Computed values

PBEsol gives Ta<sub>3</sub>Hf<sub>2</sub>Cr<sub>3</sub>C<sub>8</sub> (space group No. 10) a near-Fermi-level density of states (DOS, window half-width ≈ 0.4 eV) of 0.490 states/eV per atom, a spin polarization P close to the Fermi level of 31.49 % and a maximum atom-resolved spin moment of 1.644 μ_B.

LDA predicts that AuSe<sub>2</sub>Br<sub>6</sub> (space group No. 2) (at 2 gigapascals) has a near-Fermi-level density of states (DOS, window half-width ≈ 0.2 eV) of 0.311 states/eV per atom.

r2SCAN gives Al<sub>2</sub>Ga<sub>2</sub>NSb<sub>3</sub> (space group No. 5) an E<sub>f</sub> of -0.3 eV/atom.

MACE-MPA-0 (machine-learned potential) predicts that AsGaO<sub>2</sub>S (space group No. 99) has a lowest Γ-point phonon frequency excluding acoustic modes (imaginary reported as negative) of -194.1 cm^-1.

r2SCAN gives Rb2K2AgAuSb2 (space group Pm) an electron effective mass m* of 0.41 m0.

r2SCAN predicts that Cu<sub>3</sub>CoMg<sub>4</sub> (space group No. 123) has a speed of sound (shear waves, polycrystal) of 3.076 km s⁻¹ and a Θ<sub>D</sub> (elastic) of 412.1 K.

HSE06 predicts that Zr<sub>2</sub>Al<sub>2</sub>BaO<sub>8</sub> (space group No. 147) has a theoretical band gap of 5.8 eV.

LDA gives NbTiHf<sub>4</sub>N<sub>6</sub> (space group No. 156) a near-Fermi-level density of states (DOS, window half-width ≈ 0.4 eV) of 0.337 states/eV per atom.

PET-MAD-S 1.6 (machine-learned potential) predicts that IrTaGe (space group No. 215) has a Hill shear modulus of 50.05 GPa, a Young's modulus (Voigt–Reuss–Hill average) of 134.3 GPa, a highest Γ-point phonon frequency of the simulation cell of 224.6 cm^-1, an energy per atom referenced to the F-43m atomic arrangement of 303.1 meV atom⁻¹, a VRH Poisson's ratio of 0.342 and a polycrystalline P-wave velocity of 3.997 km s⁻¹.

PET-MAD-S 1.6 (machine-learned potential) predicts that TlInF<sub>6</sub> (space group No. 147) (remark: doubtful: it relaxed to a cell whose proportions differ from the given one's by over 8%) has an E<sub>f</sub> of -2.4 eV/atom.

HSE06+D3 gives tellurite (tellurium dioxide) a mean atomic volume of 16 Å³ per atom. Measurements on TeO2 (Pbca) find a volume of 15.36 Å³/atom (diffraction).

r2SCAN+rVV10 predicts that Au<sub>2</sub>SnH<sub>8</sub> (space group No. 2) (remark: doubtful: the average over energy may be far from the value at the Fermi level itself, and can even change the other way) has a near-Fermi-level density of states (DOS, window half-width ≈ 0.4 eV) of 0.036 states/eV per atom.

PET-OMAD-S+D3(BJ) (machine-learned potential) gives AsI<sub>2</sub> (space group No. 2) a mean atomic volume of 32 Å³ per atom.

PET-OMat-S (machine-learned potential) predicts that TaCo2Al (space group Fm-3m) (-1% biaxial strain in the (001) plane) has a mean atomic volume of 13 Å³ per atom.

r2SCAN gives VYOSe<sub>2</sub> (space group No. 12) (spin polarization neglected) (remark: doubtful: it includes the strain energy of another functional's geometry) an energy relative to the ferromagnetically initialized configuration of 1028 meV per V atom.

DD-RSH-CAM gives AgNCO (space group R3m) (on the lattice of NaNCO) a theoretical band gap of 5.2 eV.

HSE06 gives Ga<sub>2</sub>AuAgSe<sub>4</sub> (space group No. 82) (under uniaxial strain of +2.25% in the [100] direction) a theoretical band gap of 0.8 eV.

BEEF-vdW gives Fe3CuPtNi7 (space group Pmmm) a mean atomic volume of 12 Å³ per atom.

HSE06@PBE gives tungsten triselenide (space group No. 127) a theoretical direct band gap of 1.433 eV.

PBEsol gives Ag<sub>14</sub>NiCo (space group No. 65) an E<sub>f</sub> of 0.1 eV/atom.

r2SCAN predicts that beta-molybdenum digermanide (space group No. 139) ((100) in-plane biaxial strain of -1.2%) has a mean atomic volume of 15 Å³ per atom. Experimentally, unstrained MoGe2 (Pnma) has a volume of 15.65 Å³/atom (diffraction).

r2SCAN predicts that MnFe2Al (space group P4/mmm) (on the lattice of MnFe2Ga) (remark: doubtful) has a local orbital moment on the most magnetic species of 0.008 μ_B.

r2SCAN+D3(BJ) gives TiPd<sub>3</sub>TeSe<sub>7</sub> (space group No. 8) an average of the 6 shortest interatomic distances from the Pd site of 2.547 Å.

r2SCAN+D3(BJ) predicts that MoSnS<sub>3</sub>Se (space group No. 12) has an E<sub>f</sub> of -0.4 eV/atom.

PET-OMat-S (machine-learned potential) predicts that SnPt<sub>6</sub>Co (space group No. 123) (+2% (001) biaxial strain, out-of-plane dimension fixed) has an elastic strain energy of 15.98 meV atom⁻¹ and a mean in-plane stress σ<sub>∥</sub> (positive = tensile) of 7.730 GPa.

LDA gives Au<sub>2</sub>TlKI<sub>4</sub> (space group No. 23) a mean atomic volume of 34 Å³ per atom.

MACE-MPA-0 (machine-learned potential) predicts that Ga<sub>6</sub>NiLi (space group No. 123) has an elastic constant C<sub>44</sub> of 16.89 GPa, a VRH Poisson's ratio of 0.348, a polycrystalline P-wave velocity of 3.805 km s⁻¹, a speed of sound (shear waves, polycrystal) of 1.836 km s⁻¹ and a Θ<sub>D</sub> (elastic) of 234.2 K.

HSE06+D3(BJ) gives C<sub>10</sub>H<sub>16</sub>N<sub>4</sub>O<sub>4</sub> (space group No. 14) (at 3 gigapascals) a mean atomic volume of 8 Å³ per atom. Experiment gives C10H16N4O4 (P21/c) at ambient pressure a volume of 8.65 Å³/atom (100 K, diffraction).

MACE-MPA-0 (machine-learned potential) gives LiAgWO4 (space group I-4) a mean atomic volume of 17 Å³ per atom.

MACE-MPA-0 (machine-learned potential) predicts that Ni<sub>2</sub>BaSi (space group No. 194) has a Hill shear modulus of 30.35 GPa, a Young's modulus (Voigt–Reuss–Hill average) of 80.04 GPa, an elastic constant C<sub>11</sub> of 157.4 GPa, an elastic constant C<sub>12</sub> of 65.83 GPa, an elastic constant C<sub>13</sub> of 29.37 GPa and an elastic constant C<sub>33</sub> of 116.0 GPa.

r2SCAN-L predicts that ordered PbSe<sub>0.5</sub>Te<sub>0.5</sub> (space group No. 8) has a theoretical direct band gap of 1.095 eV. As measured, PbSe0.5Te0.5 (alloy, Fm-3m) has a band gap of 0.3 eV (300 K, optical gap).

r2SCAN predicts that PbNi<sub>6</sub>Cr (space group No. 123) has a near-Fermi-level density of states (DOS, window half-width ≈ 0.2 eV) of 0.951 states/eV per atom, a spin polarization P close to the Fermi level of 46.38 % and a maximum atom-resolved spin moment of 2.273 μ_B.